- hcp Li (P63/mmc), +3% uniaxial strain along [0001]: DFT-PBEsol volume 21 Å³ per atom [expt.: unstrained Li (P63/mmc): volume 21.34 Å³/atom (78 K, diffraction)]
- W2TaTi (P4/mmm): DFT (r2SCAN) lowest optical phonon at the zone centre (negative if imaginary) 114.5 cm⁻¹, resistivity from phonons at 300 K (in the basal plane) 14.25 μΩ cm, resistivity from phonons at 300 K (along c) 13.28 μΩ cm, electron-phonon coupling constant λ 0.795, electrons' mean free path at 300 K 4.078 nm
- AlIrTi (I4mm): DFT (r2SCAN) (remark: without LO-TO splitting) top optical phonon 379 cm⁻¹
- Nb2TaTi (Fm-3m): WC (remark: doubtful: it includes the strain energy of another functional's geometry) energy of formation 0.0 eV per atom
- SnAg2Y (Fm-3m): DFT-PBEsol (remark: without LO-TO splitting) top optical phonon 156 cm⁻¹
- NbW (Pm-3m): DFT (r2SCAN) density of states within about 0.2 eV of the Fermi level 0.608 states/eV per atom
- vanadium diantimonide (VSb2) (I4/mcm), fixed TiSb2 cell: PW91 theoretical band gap 0.0 eV
- indium phosphide (InP): WC hole mass (harmonic mean over directions) 0.108 m_e [expt.: hole mass 0.64 m_e]
- B2 RuAl (Pm-3m), +2.4% biaxial strain in the (001) plane: SevenNet-0 (machine-learned potential) lowest optical phonon at the zone centre (negative if imaginary) 160.2 cm⁻¹
- half-Heusler hafnium nickel tin: GW (G₀W₀@PBE) theoretical band gap 0.9 eV [expt.: band gap 0.22 eV (half-Heusler, approximate, undoped)]
- hexagonal rhenium diboride, at a pressure of 12 GPa: DFT (r2SCAN) resistivity at 300 K 5 μΩ cm
- indium(I) chloride (InCl) (Fm-3m): HSE06@PBE theoretical smallest direct gap 1.973 eV
- wurtzite boron phosphide, +2.4% isotropic strain within the (11-20) plane: DFT (LDA) hole mass (harmonic mean over directions) 0.364 m_e
- PbCdF4 (P4/mmm): GLLB-SC mean electron mass 0.54 electron masses
- cubic magnesium germanide: DFT-PBEsol lattice constant a 6.359 Å, density 3.132 g/cm³, mean distance to the nearest neighbour 2.753 Å, mean distance from Mg to its 4 nearest neighbours 2.753 Å [expt.: a = 6.39 Å, density 3.08 g/cm³ (antifluorite)]
- rock-salt strontium sulfide (Fm-3m), uniaxial strain ε = +0.5% along [001]: DFT-PBE hole mass (harmonic mean over directions) 0.523 m_e, energy relative to the unstrained cell 0.233 meV/atom, uniaxial stress, positive in tension 0.518 GPa
- 2H-zinc selenide: Stillinger-Weber (force field) volume 23 Å³ per atom [expt.: volume 22.39 Å³/atom (diffraction)]
- SbGa3P4 (I-42m): DFT-PBEsol density 4.252 g/cm³, mean distance to the nearest neighbour 2.389 Å, lattice constant a 5.632 Å, lattice constant c 11.20 Å, mean distance from the Sb site to its 4 nearest neighbours 2.676 Å
- AlB2-type NbB2 (P6/mmm), +2% uniaxial strain along [11-20], other dimensions held: PET-MAD-S 1.6 (machine-learned potential) (remark: without LO-TO splitting) top optical phonon 753 cm⁻¹
- BiMgHg (P4/nmm): SevenNet-0 (machine-learned potential) shear modulus (Hill average) 5.37 GPa, Young's modulus (Hill average) 15.37 GPa, elastic constant C11 47.83 GPa, elastic constant C12 24.63 GPa, elastic constant C13 37.78 GPa, elastic constant C33 56.57 GPa
- rock-salt rubidium bromide: HSE06@PBE theoretical band gap 5.5 eV [expt.: band gap 7.2 eV]
- rock-salt BaO (Fm-3m): DFT-PBEsol volume 21 Å³ per atom
- 2H-silver cobalt oxide: GLLB-SC (remark: doubtful) hole mass (harmonic mean over directions) 5.741 m_e
- Mg2CaAs2 (P-3m1): DFT-PBE theoretical smallest direct gap 1.549 eV